First-principles data

defect chalcopyrite CdGa2S4 [I-4], +3% uniaxial strain along [100] / GGA-PBEsol / c 10.13 angstrom / ρ 3.991 g/cm^3 / average nearest-neighbor distance 2.336 angstrom / d_min(Cd–first shell) 2.523 angstrom / longest Cd bond length in the first coordination shell 2.530 angstrom / average transverse strain -0.940 % [experiment: unstrained CdGa2S4 (defect chalcopyrite, I-4): a = 5.536, c = 10.16 Å (powder, 300 K, X-ray diffraction), density 4.03 g/cm³]
tetragonal Ta2MoC3 [I4/mmm], uniaxial [100] strain of -2% / GGA-PBE / c 13.41 angstrom / ρ 12.55 g/cm^3 / average nearest-neighbor distance 2.188 angstrom / d_min(Mo–first shell) 2.208 angstrom / longest Mo bond length in the first coordination shell 2.256 angstrom / average transverse strain 0.537 %
hexagonal B2NAs [P-6m2] / rev-vdW-DF2 (remark: doubtful) / c 6.646 angstrom
trigonal Hf2CrN3 [P-3m1] / GGA-PBE (remark: doubtful) / c 7.439 angstrom / d_min(Hf–first shell) 2.231 angstrom
tetragonal hafnium dioxide, uniaxial [100] strain of -0.8% / r²SCAN / c 5.207 angstrom / ρ 10.53 g/cm^3 / average nearest-neighbor distance 2.056 angstrom / d_min(O–first shell) 2.052 angstrom / longest O bond length in the first coordination shell 2.063 angstrom / average transverse strain 0.285 % [experiment: unstrained HfO2 (phase not stated): density 10.1 g/cm³]
tetragonal Ba3In2O6 [I4/mmm], (100) plane strained biaxially by -2.4% / GGA-PBEsol (remark: doubtful) / c 21.11 angstrom / d_min(Ba–first shell) 2.511 angstrom [experiment: unstrained Ba3In2O6 (I4/mmm): a = 4.192, c = 21.689 Å (diffraction)]
α-aluminium hydride, (10-10) plane strained biaxially by -1.5% / GGA-PBEsol / c 11.59 angstrom / ρ 1.604 g/cm^3 / average nearest-neighbor distance 1.716 angstrom / d_min(Al–first shell) 1.714 angstrom / longest Al bond length in the first coordination shell 1.722 angstrom / lattice strain perpendicular to the (10-10) planes 0.362 % [experiment: unstrained AlH3 (R-3c): a = 4.449, c = 11.804 Å (powder), density 1.48 g/cm³]
trigonal HfZr2S6 [P-3m1], (10-10) plane strained biaxially by -1.2% / LDA / c 8.468 angstrom / ρ 5.815 g/cm^3 / average nearest-neighbor distance 2.505 angstrom / d_min(Hf–first shell) 2.488 angstrom / longest Hf bond length in the first coordination shell 2.725 angstrom / lattice strain perpendicular to the (10-10) planes 0.744 %
AlGa2SbAs2 [P3m1], +2% biaxial strain in the (10-10) plane / GGA-PBEsol / c 10.30 angstrom / ρ 4.773 g/cm^3 / average nearest-neighbor distance 2.507 angstrom / d_min(As–first shell) 2.475 angstrom / longest As bond length in the first coordination shell 2.525 angstrom / lattice strain perpendicular to the (10-10) planes -1.248 %
Ta2Si [I4/mcm], -1.5% biaxial strain in the (100) plane / GGA-PBEsol / c 4.962 angstrom / ρ 13.85 g/cm^3 / average nearest-neighbor distance 2.567 angstrom / d_min(Si–first shell) 2.481 angstrom / longest Si bond length in the first coordination shell 2.616 angstrom / lattice strain perpendicular to the (100) planes 1.455 % [experiment: unstrained Ta2Si (Al2Cu type, tetragonal, I4/mcm): a = 6.157, c = 5.039 Å; unstrained Ta2Si (tetragonal, I4/mcm): density 13.54 g/cm³ (theoretical density)]
rhombohedral SnSi4C5 [R3m], uniaxial [11-20] strain of -1.5% / GGA-PBEsol / c 39.25 angstrom / ρ 4.283 g/cm^3 / average nearest-neighbor distance 1.900 angstrom / d_min(C–first shell) 1.842 angstrom / longest C bond length in the first coordination shell 2.046 angstrom / average transverse strain 0.244 %
trigonal Si2CGe [P3m1], (10-10) plane strained biaxially by +2% / GGA-PBE / c 6.099 angstrom / ρ 3.680 g/cm^3 / average nearest-neighbor distance 2.060 angstrom / d_min(Si–first shell) 1.941 angstrom / longest Si bond length in the first coordination shell 2.090 angstrom / lattice strain perpendicular to the (10-10) planes -1.845 %